Computed values

1. rock-salt LaP (Fm-3m): PBE longitudinal speed of sound in a polycrystal 5.094 km/s, transverse speed of sound in a polycrystal 2.962 km/s, elastic Debye temperature 323.5 K
2. zinc-blende CdTe (F-43m): MACE-MPA-0+D3(BJ) (machine-learned potential) longitudinal speed of sound in a polycrystal 3.033 km/s, transverse speed of sound in a polycrystal 1.362 km/s, elastic Debye temperature 139.7 K [experiment: longitudinal speed of sound = 3.35 km/s (zincblende), transverse speed of sound = 1.7 km/s (zincblende, 300 K), Debye temperature = 162 K]
3. α-CsSnI3: PBEsol longitudinal speed of sound in a polycrystal 2.551 km/s, transverse speed of sound in a polycrystal 1.360 km/s, elastic Debye temperature 125.6 K
4. cubic Laves phase ScAl2: PET-OMat-S (machine-learned potential) longitudinal speed of sound in a polycrystal 7.811 km/s, transverse speed of sound in a polycrystal 4.889 km/s, elastic Debye temperature 609.4 K
5. MoCd3 (Pm-3m): PET-OMat-S (machine-learned potential) longitudinal speed of sound in a polycrystal 4.468 km/s, transverse speed of sound in a polycrystal 2.417 km/s, elastic Debye temperature 300.6 K
6. FeNi7 (Fm-3m): EAM (force field) longitudinal speed of sound in a polycrystal 5.579 km/s, transverse speed of sound in a polycrystal 2.975 km/s, elastic Debye temperature 445.2 K
7. rock-salt SnS: PBEsol (remark: doubtful) longitudinal speed of sound in a polycrystal 4.516 km/s, transverse speed of sound in a polycrystal 2.438 km/s, elastic Debye temperature 282.3 K [experiment: SnS (Pnma): longitudinal speed of sound = 3715 m/s (ultrasonic pulse echo), transverse speed of sound = 1701 m/s (ultrasonic pulse echo), Debye temperature = 198 K (from elastic constants, ultrasonic pulse echo)]
8. CdCuAl4O8 (F-43m): MACE-MPA-0 (machine-learned potential) longitudinal speed of sound in a polycrystal 7.387 km/s, transverse speed of sound in a polycrystal 3.781 km/s, elastic Debye temperature 579.0 K
9. rock-salt InN (Fm-3m): PBEsol longitudinal speed of sound in a polycrystal 6.043 km/s, transverse speed of sound in a polycrystal 3.513 km/s, elastic Debye temperature 495.7 K [experiment: InN (wurtzite, P63mc): Debye temperature = 660 K (calorimetric, calorimetry)]
10. Mo3Ti (Pm-3n): PBE longitudinal speed of sound in a polycrystal 5.879 km/s, transverse speed of sound in a polycrystal 2.747 km/s, elastic Debye temperature 365.2 K
11. cubic perovskite CaNbO3 (Pm-3m): SevenNet-0 (machine-learned potential) longitudinal speed of sound in a polycrystal 7.485 km/s, transverse speed of sound in a polycrystal 3.529 km/s, elastic Debye temperature 499.5 K
12. In3P2As (C222_1): PBEsol+D3 longitudinal speed of sound in a polycrystal 4.505 km/s, transverse speed of sound in a polycrystal 2.396 km/s, elastic Debye temperature 268.0 K
13. TiNi2Al (Fm-3m): EAM (force field) longitudinal speed of sound in a polycrystal 4.868 km/s, transverse speed of sound in a polycrystal 1.992 km/s, elastic Debye temperature 279.0 K [experiment: Debye temperature = 411 K (Heusler)]
14. β-HgS: r2SCAN longitudinal speed of sound in a polycrystal 3.239 km/s, transverse speed of sound in a polycrystal 1.397 km/s, elastic Debye temperature 158.6 K [experiment: HgS (cinnabar, P3121): longitudinal speed of sound = 2.4 km/s, transverse speed of sound = 1.27 km/s; HgS (phase not stated): Debye temperature = 152 K (calorimetric, extrapolated to 0 K)]
15. ZrPd5 (F-43m): EAM (force field) longitudinal speed of sound in a polycrystal 4.868 km/s, transverse speed of sound in a polycrystal 2.119 km/s, elastic Debye temperature 279.6 K
16. Cu (Fm-3m): MEAM (force field) longitudinal speed of sound in a polycrystal 4.856 km/s, transverse speed of sound in a polycrystal 2.400 km/s, elastic Debye temperature 352.3 K [experiment: longitudinal speed of sound = 5.01 km/s (approximate), transverse speed of sound = 2325 m/s (298 K, annealed), Debye temperature = 320 K (fcc, 298 K, calorimetric)]
17. 3C-Ag: GFN1-xTB (tight binding) longitudinal speed of sound in a polycrystal 3.914 km/s, transverse speed of sound in a polycrystal 1.591 km/s, elastic Debye temperature 201.3 K [experiment: longitudinal speed of sound = 3600 m/s, or 3.6 km/s (typical value), transverse speed of sound = 1.677 km/s (298 K), Debye temperature = 220 K (approximate, rounded value)]
18. sphalerite-type CdSe: PET-OMat-S+D3(BJ) (machine-learned potential) longitudinal speed of sound in a polycrystal 3.530 km/s, transverse speed of sound in a polycrystal 1.614 km/s, elastic Debye temperature 176.9 K [experiment: CdSe (P63mc): longitudinal speed of sound = 3.57 km/s (single crystal, low temperature, resonant Brillouin scattering), transverse speed of sound = 1.54 km/s (single crystal, 300 K, piezoelectrically active shear mode), Debye temperature = 181 K]
19. HfPdAl (F-43m): PET-OMat-S (machine-learned potential) longitudinal speed of sound in a polycrystal 3.728 km/s, transverse speed of sound in a polycrystal 1.070 km/s, elastic Debye temperature 134.2 K
20. B2 YRh (Pm-3m): PBEsol longitudinal speed of sound in a polycrystal 4.570 km/s, transverse speed of sound in a polycrystal 2.130 km/s, elastic Debye temperature 266.0 K
21. Rh (Fd-3m): PET-OMat-S (machine-learned potential) longitudinal speed of sound in a polycrystal 5.223 km/s, transverse speed of sound in a polycrystal 2.517 km/s, elastic Debye temperature 341.4 K [experiment: Rh (Fm-3m): longitudinal speed of sound = 6 km/s, transverse speed of sound = 3470 m/s, Debye temperature = 480 K (compiled low-temperature limit)]
22. Ru (Fm-3m): GFN1-xTB (tight binding) longitudinal speed of sound in a polycrystal 5.894 km/s, transverse speed of sound in a polycrystal 3.555 km/s, elastic Debye temperature 484.9 K [experiment: Ru (P63/mmc): transverse speed of sound = 3668 m/s (polycrystal, 293 K); Ru (hcp, P63/mmc): longitudinal speed of sound = 6530 m/s (293 K); Ru (hexagonal, P63/mmc): Debye temperature = 600 K]
23. zinc-blende ZnSe (F-43m): Stillinger-Weber (force field) longitudinal speed of sound in a polycrystal 4.324 km/s, transverse speed of sound in a polycrystal 2.261 km/s, elastic Debye temperature 265.7 K [experiment: longitudinal speed of sound = 4.37 km/s, transverse speed of sound = 2.46 km/s, Debye temperature = 275 K (low-temperature limit)]
24. L12 NiAu3 (Pm-3m): PBEsol longitudinal speed of sound in a polycrystal 3.591 km/s, transverse speed of sound in a polycrystal 1.341 km/s, elastic Debye temperature 182.2 K